Calculated properties

| formula | symmetry | case | theory | remark | result | experimental value |
|---|---|---|---|---|---|---|
| orthorhombic V₂S₅ | Pmmn | - | HISS | - | theoretical minimum direct energy gap 1.894 eV; directional harmonic mean hole mass ⟨1/mh*⟩⁻¹ 0.927 m₀ | - |
| orthorhombic TiGe₃ | Cmcm | - | hybrid DFT (HSE06) | - | mean atomic volume 16.6 Å^3/atom | - |
| rhombohedral La₂SnBr₂ | R3̄m | - | r²SCAN+D3(BJ) | - | directional harmonic mean hole mass ⟨1/mh*⟩⁻¹ 0.675 m₀ | - |
| triclinic C₁₁H₇AuIN | P1̄ | at p = 2 GPa | r²SCAN+D3(BJ) | - | mean atomic volume 11.2 Å^3/atom | C11H7AuIN (P-1) at ambient pressure: volume 13.35 Å³/atom (296 K, diffraction) |
| tetragonal GeSe₂ | I4̄2d | - | DFT (r2SCAN) | - | mean atomic volume 28.2 Å^3/atom | - |
| tetragonal Ta₈Pb | I4/mmm | - | PET-OMat-S (machine-learned potential) | - | lowest optical phonon frequency at Γ (imaginary shown as negative) 54.93 cm⁻¹ | - |
| hexagonal Mg₃Y₃ZnSi₂ | P6̄2m | - | PET-MAD-S 1.6 (machine-learned potential) | - | lowest optical phonon frequency at Γ (imaginary shown as negative) 126.1 cm⁻¹ | - |
| rhombohedral RbK₂Cu₃P₂ | R3̄m | uniaxially strained by +2.25% along [112̄0] | r²SCAN+rVV10 | doubtful | electron effective mass 0.40 m₀ | - |
| BeHg3S4 | P-43m | - | DFT (PBEsol) | doubtful: two programs disagree under PBEsol | one-third of the trace of the high-frequency dielectric tensor 10.31; static refractive index n(0) averaged over directions 3.211 | - |
| tetragonal MgPbP₂ | I4̄2d | uniaxially strained by +0.8% along [001] | DFT (r2SCAN) | - | onset of the high-absorption region (α ≥ 10/μm) 1.540 eV; R(589 nm) 36.09 %; n at 589 nm 3.147; optical extinction coefficient at a wavelength of 589 nm 1.581; n at 193 nm 1.523; optical extinction coefficient at a wavelength of 193 nm 2.174 | - |
| rhombohedral Pb₂Si₅C₅Sn₂ | R3m | - | DFT (PBEsol) | - | ΔHf 0.48 eV per atom | - |
| Ni2Sn3 | P-3m1 | - | MS1 | - | near-Fermi-level density of states (DOS, window half-width ≈ 0.2 eV) 0.522 states/eV per atom | - |
| trigonal BaMnOsO₆ | P312 | ↑↑↓ spin order | DFT (PBEsol) | doubtful | largest local spin magnetic moment μ_spin 2.445 Bohr magnetons; ΔE vs. the calculation with initially parallel spins 33.30 meV per Mn atom | - |
| LaNd2SnO | P4/mmm | - | hybrid DFT (HSE06) | - | theoretical VBM–CBM gap 0.00 eV | - |
| MnRuRhGe | F-43m | - | rMS-RPBEl | - | magnetic moment 1.01 Bohr magnetons per atom | - |
| monoclinic In₄SiO₈ | C2/m | at p = 8 GPa | WC | - | theoretical minimum direct energy gap 1.175 eV | - |